First-principles data

HSE06@PBE predicts that a sheet of CdSeMoO6 (+0.5% biaxial strain in its plane) has an IP of 9.66 eV.

HSE06@PBE gives a two-dimensional crystal of BN (biaxially strained in plane by -1.5%) a conduction band minimum below the vacuum level of 0.97 eV.

GW (G0W0@PBE) gives hexagonal ZrSiC2 (space group P6_3mc, no. 186) (biaxially strained by -1% in the (0001) plane) a computed bandgap energy of 1.07 eV.

r2SCAN+rVV10 gives SnGeO2 (space group P4mm) a total energy with respect to the P4/nmm-ordered phase of 4.369 meV/atom.

PBEsol+D3(BJ) predicts that orthorhombic NaH2AlCO5 (space group Imma, no. 74) (remark: doubtful: it includes the strain energy of another functional's geometry) has a ΔHf of -1.93 eV per atom. As measured, it has a formation enthalpy of -2.0355 eV/atom (dawsonite, 298.15 K).

PBE gives orthorhombic Ni3BAs (space group Cmcm, no. 63) a highest spin magnetic moment among all atomic sites of 0.000 μB.

PBE gives RuFe4B2Si (space group I4/mcm) a highest spin magnetic moment among all atomic sites of 1.850 μB.

PBEsol gives Ni2GeSi (space group Pmc21) (+3% biaxial strain in the (001) plane) a density of states within about 0.2 eV of the Fermi energy of 0.325 states/eV per atom.

MACE-MPA-0 (machine-learned potential) gives monoclinic Cs4LiAgV2O8 (space group Cm, no. 8) (uniaxially strained by -1.5% along [100]) a strain energy of 0.230 meV/atom and a uniaxial tensile stress (negative in compression) of -0.239 GPa.

MACE-MPA-0+D3(BJ) (machine-learned potential) gives rhombohedral Na2NbPO6 (space group R32, no. 155) (remark: without LO-TO splitting) a maximum zone-center phonon frequency (no LO-TO splitting) of 1179 1/cm.

HSE06@PBE gives Zn6MoWN8 (space group Pm) (+1.5% biaxial strain in the (010) plane) a computed bandgap energy of 3.66 eV.

PET-OMAD-S (machine-learned potential) predicts that orthorhombic Ag11CuSn4 (space group Fmm2, no. 42) (biaxially strained by -1.5% in the (010) plane) has a strain energy of 2.746 meV/atom and a mean in-plane stress (negative in compression) of -1.572 GPa.

PBE+D3(BJ) gives rock-salt GaAs (space group Fm-3m, no. 225) a mean atomic volume of 18.8 Å³ per atom. Experimentally, GaAs (F-43m) has a volume of 22.59 Å³/atom (diffraction).

PBEsol predicts that BaSi2 (space group P6/mmm) (at 1.5 GPa) has a computed bandgap energy of 0.00 eV. When BaSi2 (orthorhombic) at ambient pressure is measured, the band gap is 1.3 eV (polycrystal, resistivity vs temperature).

PBE predicts that hexagonal Y3ZrFe14B6 (space group P6/mmm, no. 191) has a ΔHf of -0.30 eV per atom.

rSCAN predicts that A-type Y2O3 (space group P-3m1) (+0.5% biaxial strain in the (0001) plane) has a computed minimum direct band gap of 5.070 eV. Experimentally, unstrained Y2O3 (Ia-3) has a band gap of 5.8 eV.